We ran PBEsol on NiO3Sc (R3) (remark: doubtful: the cells may be in different spin or electronic states, so their differences needn't come from the stated change) and found that its heat of formation is -2.10 eV per atom.
When TaMoIr2 (P4/mmm) is calculated with MACE-MPA-0 (machine-learned potential), the volume is 15.5 Å3/atom.
When cubic boron antimonide is calculated with MACE-MPA-0+D3(BJ) (machine-learned potential), the empirically estimated Vickers hardness is 8.555 GPa, the longitudinal sound velocity vl (polycrystalline) is 5.981 km/s, the transverse elastic wave velocity in the polycrystal is 3.066 km/s and the Debye temperature (elastic) is 388.2 K.
When ordered InGa0.5Al0.5O3 (R3) is calculated with PBE (remark: doubtful: it includes the strain energy of another functional's geometry), the heat of formation is -1.85 eV per atom.
When Sn3SSeTe (I4mm) (+1% biaxial strain in the (100) plane) is calculated with PBEsol, the volume is 27.7 Å3/atom.
We ran PBE on Nowotny–Juza lithium zinc phosphide and found that its electron effective mass is 0.32 m_0.
We ran PET-OMat-S (machine-learned potential) on NiCoB2 (P21/m) and found that its volume is 7.9 Å3/atom.
We ran PBE on gallium(III) nitride (pressure: 7.5 GPa) (remark: without LO-TO splitting) and found that its highest optical phonon frequency at Γ is 688 cm⁻¹. Experimentally, GaN (P63mc) at ambient pressure has a highest zone-centre phonon of 692 cm⁻¹ (300 K, inelastic x-ray scattering).
We ran PBEsol on BaHfO6SnSr (P4/n) and found that its electron effective mass is 0.36 m_0.
When ScInAl2N4 (P1) (P1 order with 67% unlike pairs) is calculated with PBE, the electron effective mass is 0.30 m_0.
When ScGeSbTe4 (F222) (I-4m2 order) is calculated with PET-OMat-S (machine-learned potential), the energy per atom referenced to the F222 atomic arrangement is 41.72 meV/atom.
When NbP (Pnma) (+1.2% biaxial strain in the (100) plane) is calculated with WC, the electronic density of states near the Fermi level (within about 0.2 eV) is 0.389 states/eV per atom.
We ran PBE on GaAl2BBi4 (P3m1) and found that its volume is 30.2 Å3/atom.
We ran GFN1-xTB (tight binding) on ordered Ga3.5Al0.5NP3 (R3m) and found that its volume is 20.1 Å3/atom.
We ran MACE-MPA-0 (machine-learned potential) on cesium chromium tribromide (C2/m) and found that its lowest optical-branch frequency at the BZ center (negative for an imaginary mode) is -36.65 cm⁻¹.
We ran PBE on ZrNiGe2 (Pmc21) (remark: doubtful: it includes the strain energy of another functional's geometry) and found that its heat of formation is -0.34 eV per atom.
When B2 CoGa (Pm-3m) (+2% (110) biaxial strain) is calculated with PBE, the lowest optical-branch frequency at the BZ center (negative for an imaginary mode) is 193.9 cm⁻¹.
When In2Au3Sb5 (R3m) is calculated with PBEsol, the electronic density of states near the Fermi level (within about 0.2 eV) is 0.590 states/eV per atom.
We ran PBEsol on As2GaIn2P (Cm) (+1% axial strain along [001] at fixed cross-section) and found that its E_strained − E_unstrained is 0.830 meV/atom and its longitudinal stress in uniaxial tension (+) or compression (−) is 1.080 GPa.
When iridium (pressure: 5 GPa) is calculated with PBE, the volume is 14.3 Å3/atom. As measured, Ir (Fm-3m) at ambient pressure has a volume of 14.15 Å³/atom (diffraction).
When Cu3NbSe3S (R3m) is calculated with HSE06, the theoretical energy band gap is 2.30 eV.
When Al10NbW (P312) is calculated with LDA (remark: doubtful), the electronic density of states near the Fermi level (within about 0.4 eV) is 0.292 states/eV per atom.
We ran PBEsol on AuF6Na2Sc (Fm-3m) and found that its theoretical density is 3.982 g cm⁻³, its average nearest-neighbor distance ⟨dNN⟩ is 2.252 angstrom, its cell length a is 8.752 angstrom and its average nearest-neighbor distance at the 6-coordinate Au site is 2.386 angstrom.
We ran PBE on TlAlSSe (P4/mmm) and found that its lowest optical-branch frequency at the BZ center (negative for an imaginary mode) is -206.6 cm⁻¹.